Compound & Symmetry & Case & experiment & Functional & Remark & Result \\
\hline
zirconium nitride (ZrN) & P6$_3$/mmc & - & ZrN (Fm-3m): density 7290 kg/m³, or 7.29 g/cm³ (theoretical pore-free density) & DFT (PBE) & - & cell parameter a 3.191 Å; c 5.496 Å; density ρ 7.210 g/cm3; mean nearest-neighbour distance 2.298 Å; shortest nearest-neighbor distance 2.298 Å \\
ordered Ge$_{0.5}$Si$_{0.5}$O$_2$(110) surface & C222$_1$ & 5.1 Å film & - & DFT (PBE) & - & electron affinity (EA) 4.33 eV \\
YGaAlN$_3$ & Cc & - & - & DFT (PBEsol) & - & enthalpy of formation -1.23 eV atom⁻¹ \\
Co3Pd & Pmm2 & - & - & r2SCAN meta-GGA & - & electronic density of states near the Fermi level (within about 0.4 eV) 0.786 states/eV per atom; spin polarization around the Fermi energy -67.87 %; max. atomic spin moment m$_s$ 2.053 μ_B \\
ordered YSc$_{0.5}$Ga$_{0.5}$AlN$_3$ & C2 & - & - & DFT (PBEsol) & doubtful: the cell and its end members may not have kept one structure & energy relative to the composition-weighted average of YScAlN$_3$ and YGaAlN$_3$ in their Imm2 forms 9.511 meV/atom \\
zinc-blende gallium phosphide(110) surface & F$\bar{4}$3m & 15.4 Å film & ionisation energy 6.01 eV ((110) face) & DFT (PBEsol) & - & IP 5.30 eV \\
LiBi(110) surface & P4/mmm & 11.8 Å film & - & r2SCAN+D3(BJ) & - & electronic density of states near the Fermi level (within about 0.2 eV) 0.358 states/eV per atom \\
GeBiSbS$_4$ & R3m & neutral Bi on the Ge site, 28-atom cell, from the pure elements & - & r2SCAN+rVV10 & doubtful: it includes the strain energy of another functional's geometry & E$_{form}$ -0.14 eV \\
yttrium tantalate (YTaO$_4$) & I$\bar{4}$m2 & - & YTaO4 (P2/c): volume 12.21 Å³/atom (diffraction) & SevenNet-l3i5 (machine-learned potential) & - & volume 15.1 Å³ per atom \\
SnSi7 & P-43m & In substituting for Si (next to 4 Si), 1 in 28 & - & WC & doubtful: it includes the strain energy of another functional's geometry & ΔE$_{sub}$ 0.84 eV \\
gallium bismuthide (GaBi) & P4/nmm & (100) face, 7.0 Å film & - & BLYP & - & vacuum work function 4.00 eV \\
Zr$_2$TiNbN$_4$(010) surface & C2/m & 4.7 Å film & - & r2SCAN meta-GGA & doubtful: it includes the strain energy of another functional's geometry & E$_{surf}$ 2.76 J/m^2 \\
ordered CsAuBr₁.₅Cl₁.₅(110) surface & Fmm2, No. 42 & film thickness 12.0 Å & - & DFT (PBE) & doubtful: the k-mesh, or the interpolation on it, may be too coarse & computed smallest valence-to-conduction band gap at the same k-point 0.967 eV \\
Sr$_2$FeH$_6$ & Fm$\bar{3}$m & - & - & DFT (PBE) & - & volume 11.5 Å³ per atom \\
TiNbO4 & Cmmm & (100) surface, 9.9 Å film & - & DFT-LDA & - & vacuum work function 5.14 eV \\
Pd$_3$Ag$_2$CuSn$_2$ & Pmm2 & - & - & optB88-vdW & - & electronic density of states near the Fermi level (within about 0.4 eV) 0.395 states/eV per atom \\
ordered InSe$_{0.5}$S$_{0.5}$ & R3m & - & - & SevenNet-l3i5+D3(BJ) (machine-learned potential) & - & Hill-averaged shear modulus G$_H$ 12.06 GPa; Hill Young's modulus E$_H$ 32.08 GPa; elastic constant C$_{11}$ 68.24 GPa; elastic constant C$_{12}$ 34.85 GPa; elastic constant C$_{13}$ 13.49 GPa; elastic constant C$_{33}$ 41.36 GPa \\
Ge$_7$C & P$\bar{3}$m1 & B substitutional on C, 25% B & - & DFT (PBEsol) & - & electronic density of states near the Fermi level (within about 0.4 eV) 0.153 states/eV per atom \\
wurtzite indium phosphide(11$\bar{2}$0) surface & P6$_3$mc & 4.1 Å film & InP (cubic, F-43m): electron affinity 4.38 eV & PBE+D4 & - & electron affinity (EA) 3.55 eV \\
ordered Sc$_{0.6}$In$_{0.2}$Al$_{0.2}$N(110) surface & I4mm & 6.7 Å film & - & DFT (PBEsol) & - & IP 3.90 eV \\
ordered Ga$_{0.8}$Al$_{0.2}$P(100) surface & I$\bar{4}$m2 & 7.8 Å film & - & DFT-LDA & - & electron affinity (EA) 4.42 eV \\
BaAgBi & P6$_3$/mmc & neutral missing Ba atom, 24-atom cell & - & r2SCAN meta-GGA & - & average displacement of first-nearest-neighbor atoms away from the defect site -0.030 Å; displacement d$_{max}$ of the most displaced host atom 0.069 Å \\
Pt2CoNiGa3Al3 & Pm & - & - & PET-OMat-S (machine-learned potential) & - & enthalpy of formation -0.60 eV atom⁻¹ \\
manganese phosphorus trisulfide (MnPS$_3$) & - & neutral missing P atom in a sheet, 30-atom cell & - & HSE03 & not the ground state; doubtful: the step to a band edge, which was taken from another method's bands, may not hold here & IP 6.02 eV \\
ordered Si$_{0.25}$Ge$_{0.75}$S$_2$ & C2 & neutral missing S atom (site 1 of 4), 24-atom cell & - & HSE06@PBE & - & computed max. energy gap near E$_F$ 1.920 eV; computed HOMO-LUMO energy gap ΔE$_{HL}$ 1.920 eV \\
thallium iodide (TlI) & Cmcm & - & band gap 2.8 eV & DFT-LDA & - & computed smallest valence-to-conduction band gap at the same k-point 1.870 eV \\
SrAuSi$_3$ & I4mm & neutral N interstitial, under +0.75% of biaxial strain in the (001) plane (on the ordered crystal's own axes), 25-atom cell, from the pure elements & - & PBE+D3 & doubtful: it includes the strain energy of another functional's geometry & E$_{form}$ -0.20 eV \\
ordered Hf$_{0.5}$Zr$_{0.5}$Si$_{0.5}$Ge$_{0.5}$O$_4$ & I$\bar{4}$m2 & - & - & MACE-MPA-0 (machine-learned potential) & - & volume 11.6 Å³ per atom \\
KAg3Se2 & C2/m & (100) surface, 7.5 Å film & - & PET-OMAD-S (machine-learned potential) & - & E$_{surf}$ 0.43 J/m^2 \\
NiO & R-3m & Au substituting for Ni, 1 in 14 & - & DFT (PBEsol) & - & cell parameter a 2.961 Å; c 7.131 Å; mean distance between the dopant and its 6 nearest neighbours 2.339 Å; volume change per atom 3.214 % \\
OsCoSb$_4$(110) surface & P2/m & 5.6 Å film & - & DFT-LDA & - & vacuum work function 4.43 eV \\
ordered Cs$_{0.25}$K$_{0.75}$Cl & Pm$\bar{3}$m & neutral missing K atom, 32-atom cell, from the pure elements & - & DFT (PBE) & - & E$_{form}$ 4.83 eV \\